DFT results

CsNbF6 (R-3), (11-20) surface, 4.0 Å film
functional: PBEsol
γ$_{surf}$: 0.1 J/m^2

MnFeNi (I4mm), (110) surface, 6.9 Å film
functional: r²SCAN+rVV10
remark: doubtful: it includes the strain energy of another functional's geometry
γ$_{surf}$: 2.0 J/m^2

lonsdaleite Ge(11$\bar{2}$0) surface, 6.0 Å film with H-terminated surfaces
functional: PBEsol
electron affinity χ: 3.1 eV

TiCoCuAl(110) surface (Pmm2), film 4.4 angstroms in thickness
functional: PBEsol
density of states within about 0.2 eV of the Fermi energy: 1.011 states/eV per atom

Si$_{2}$GeN$_{4}$(010) surface (P2$_{1}$/m), film 7.4 angstroms in thickness
functional: LDA
ionisation energy: 6.0 eV

Sr2MgB2S6 (C2/m), N substituting for S (3-fold site), 1 in 18
functional: PBE
remark: doubtful: it includes the strain energy of another functional's geometry
substitutional energy: 1.4 eV

delafossite CuInO2 (R-3m)
functional: SevenNet-0 (machine-learned potential)
V/N: 14 Å³ per atom
lab value: volume 13.60 Å³/atom (diffraction)

tetragonal scheelite BiVO$_{4}$ (I4$_{1}$/a)
functional: r2SCAN
lattice parameter a: 5.122 Å
lattice constant c: 11.62 Å
lab value: a = 5.147, c = 11.722 Å (tetragonal scheelite type)

Li$_{2}$PbGeS$_{4}$ (I$\bar{4}$2m), Sb$_{\mathrm{Ge}}$, 1 in every 4 substituted
functional: r2SCAN
net spin magnetisation per cell: 0.998 μ_B
maximum atom-resolved spin moment: 0.130 μ_B

RuNiGe2 (Pmn21), (010) surface, 5.6 Å film
functional: r2SCAN
γ$_{surf}$: 2.4 J/m^2

tetragonal ZrO$_{2}$(100) surface, film 9.1 angstroms in thickness
functional: PBE
electron affinity χ: 2.2 eV
lab value: ZrO2 (phase not stated): electron affinity 2.5 eV

Zn$_{3}$CdP$_{8}$ (C222)
functional: HSE03
remark: doubtful: it includes the strain energy of another functional's geometry
enthalpy of mixing ΔH$_{mix}$ from the I4122 end members CdP$_{2}$ and ZnP$_{2}$: 4.158 meV/atom